orthorhombic Ta₄SrNa₃O₁₂ [Amm2] by r²SCAN → net magnetization 0.0 μB per atom
cubic In₈Ca₁₉N₇ [Fm-3m] by r²SCAN → average volume per atom 23 Å³/atom
monoclinic Tb₂C₃N₆ [C2/m] by r²SCAN → modulus of rigidity (G) 45 GPa, Young's modulus (Y) 120 GPa
orthorhombic IrLa₂O₆ [P2₁2₁2₁] by r²SCAN → calculated electronic band gap 1.0 eV
monoclinic Al₂GaN₃ [Cm] by derived from a search for surface states (r²SCAN) (remark: may differ on a face or cut of like energy) → surface band gap as a percentage of the bulk gap at the semi-local level 72 %
monoclinic Nb₂SnO₆ [C2/c] by HSE06 → calculated min. direct gap 2.57 eV
triclinic NaKS₂O₇ [P-1] by r²SCAN → ε_elec from r2SCAN 2.25
rhombohedral MoLa₆O₁₂ [R-3] by r²SCAN → heat of formation -3.4 eV atom⁻¹
orthorhombic TaZn₂N₃ [Cmc2₁] by an optimally tuned hybrid with spin-orbit coupling → calculated electronic band gap 3.7 eV [measured: TaZn2N3 (alloy, P63mc): band gap = 2.4 eV (film, UV-Vis absorption)]
Hg7Cd24RuTe32 [P-43m] by r²SCAN+rVV10 → net magnetization 0.0 μB per atom
hexagonal Ga₂Cu₂ZrHf [P-6m2] by r²SCAN → modulus of rigidity (G) 89 GPa, Young's modulus (Y) 220 GPa
ZrW2O8 [C2/c], element: H by the filling of voids (r²SCAN) → hydrogen uptake in atoms per formula unit 1
monoclinic Ga₄HgSb₄Te(11-4) surface [Cm] by r²SCAN+rVV10 → E_surf 0.6 J/m²
orthorhombic MoO₂ [Pnma] by r²SCAN+U → average volume per atom 12 Å³/atom [measured: MoO2 (P21/c): volume = 10.83 Å³/atom (diffraction)]
cubic Laves phase Pd₂Sr by r²SCAN → average volume per atom 20 Å³/atom [measured: volume = 19.77 Å³/atom (diffraction)]
Ag2HgSnTe2S2 [C2], neutral Ag vacancy, Ag-rich by r²SCAN+rVV10 → ΔE_f 0.5 eV